Calculated properties

- HfN₄Si₂ [No. 6], -3% [010] uniaxial strain: GFN1-xTB (tight binding) strain energy per atom 9.557 meV atom⁻¹, uniaxial stress (+ tensile, − compressive) -8.332 GPa
- GeIn₈O₁₆Si [No. 2], at 6 GPa: TPSS (remark: doubtful) m_h* (harmonic average over directions) 5.190 m_0
- InGa2AlAs4 [Pm], +0.8% uniaxial strain along [010]: GGA-PBEsol calculated energy gap 0.47 eV
- zinc-blende magnesia: GGA-PBEsol transverse elastic wave velocity in the polycrystal 4.062 km s⁻¹, Debye temperature from elastic constants 593.4 K [expt.: MgO (Fm-3m): Debye temperature 942 K (298 K, from elastic constants, sound velocities); MgO (rock salt, Fm-3m): transverse speed of sound 6.051 km/s (298 K, Hill average from single-crystal constants, ultrasonic pulse)]
- ordered W₀.₅Mo₀.₅ [No. 10], +3% isotropic strain within the (001) plane: LDA DOS within ~0.2 eV of E_F 0.558 states/eV per atom
- KO₆ScTi₂ [No. 38]: SevenNet-l3i5 (machine-learned potential) V/N 12.4 Å³/atom
- AgTi [No. 187]: r²SCAN V/N 17.0 Å³/atom [expt.: AgTi (P4/mmm): volume 17.17 Å³/atom (diffraction)]
- ordered Hg₀.₅Zn₀.₅S [No. 156], +3% isotropic strain within the (112̄0) plane: PET-OMat-S (machine-learned potential) strain energy per atom 12.52 meV atom⁻¹, mean biaxial stress (tension positive) 2.828 GPa
- GaN₅Sr₆ [No. 193]: optB88-vdW m_h* (harmonic average over directions) 2.070 m_0
- O₅TiW [No. 31], +1.5% isotropic strain within the (100) plane: GGA-PBE CBM effective mass 0.81 m_0
- As₂Ga₅P₂Sb [No. 160]: SevenNet-0 (machine-learned potential) second-order elastic constant C44 21.28 GPa, Poisson's ratio from the Hill-averaged bulk and shear moduli 0.313, Vickers hardness (empirical model) 3.744 GPa, longitudinal acoustic velocity (polycrystalline average) 4.351 km s⁻¹, transverse elastic wave velocity in the polycrystal 2.269 km s⁻¹, Debye temperature from elastic constants 263.8 K
- ordered In₀.₂₅Al₀.₇₅N [No. 6], +1.5% isotropic strain within the (001) plane: GGA-PBE V/N 12.1 Å³/atom
- ordered AlP₀.₄As₀.₆ [No. 160], -0.5% isotropic strain within the (0001) plane: GGA-PBE wavenumber of the lowest-lying optical phonon at the Brillouin zone centre (negative if imaginary) 54.49 cm^-1, mean high-frequency relative permittivity 8.908, long-wavelength index of refraction (isotropic average) 2.985, optical birefringence (extraordinary minus ordinary) 0.006
- AlSnTi₂ [No. 194]: GGA-PBE (remark: doubtful: it includes the strain energy of another functional's geometry) E_f -0.16 eV/atom
- CoFe₃MnNi [No. 99], sheared by +1.2% between the [001] and [110] axes: LDA (remark: doubtful) magnetization M 0.53 μB per atom
- Fe₅Ge₂MnSn₂ [No. 8]: GGA-PBE E_f -0.03 eV/atom
- CsNaTe [No. 129], in the CsNaSe lattice: GGA-PBE wavenumber of the lowest-lying optical phonon at the Brillouin zone centre (negative if imaginary) 47.42 cm^-1, mean high-frequency relative permittivity 4.614, long-wavelength index of refraction (isotropic average) 2.148, optical birefringence (extraordinary minus ordinary) -0.022
- ordered In₀.₂₅Sc₀.₇₅N [No. 187], sheared by +1.5% between the [112̄0] and [0001] axes: GGA-PBE m_h* (harmonic average over directions) 0.285 m_0, strain energy per atom 1.067 meV atom⁻¹, stress in shear 1.628 GPa
- AsCa₆Cl₆P [No. 123]: GGA-PBEsol CBM effective mass 0.42 m_0
- GeN₄Si₂ [No. 1], +1% [010] uniaxial strain: PET-OMat-S (machine-learned potential) V/N 11.4 Å³/atom
- CdSe₆Zn₅ [No. 156]: LDA second-order elastic constant C33 131.1 GPa, second-order elastic constant C44 22.07 GPa
- ordered W₀.₅Mo₀.₅O₃ [No. 139], at 7.5 GPa: LDA V/N 13.1 Å³/atom
- In3AlGa2N6 [P31m]: GFN1-xTB (tight binding) V/N 14.9 Å³/atom
- orthorhombic tridymite (silicon dioxide) [No. 20]: LAK calculated direct band gap 5.888 eV [expt.: SiO2 (P42/mnm): optical gap 8.75 eV (single crystal, 290 K, optical absorption threshold)]
- cubic perovskite NbO₃Sr [No. 221]: GGA-PBEsol (remark: doubtful) DOS within ~0.2 eV of E_F 0.232 states/eV per atom
- IrO₆Sr₂V [No. 87], +2% isotropic strain within the (110) plane: r²SCAN strain energy per atom 9.315 meV atom⁻¹, mean biaxial stress (tension positive) 6.426 GPa
- La₄N₂Se₃ [No. 58], in the La₄N₂S₃ lattice: GGA-PBE average distance from each atom to its closest neighbor 2.567 Å, mean first-shell distance ⟨R⟩ for the Se site 3.019 Å
- O₆SnSr₂Ti [No. 25]: r²SCAN (remark: doubtful) m_h* (harmonic average over directions) 1.143 m_0
- TiSiO₄ (titanium orthosilicate) [No. 5], +0.5% isotropic strain within the (001) plane: GGA-PBEsol longest Ti bond length in the first coordination shell 1.803 Å, perpendicular strain ε_⊥ along the (001) normal -0.547 %
- Mg2Cd3Hg3Te8 [P222]: r²SCAN V/N 35.0 Å³/atom
- MnSe [P63/mmc], on the lattice of NiSe: GGA-PBE DOS within ~0.2 eV of E_F 1.162 states/eV per atom, Fermi-surface average of v_F 2.430 10⁵ m/s, near-E_F spin polarization -38.98 %, largest local magnetic moment (spin contribution) 2.622 Bohr magnetons
- BeGeSb₂ [No. 160]: GGA-PBEsol E_f 0.15 eV/atom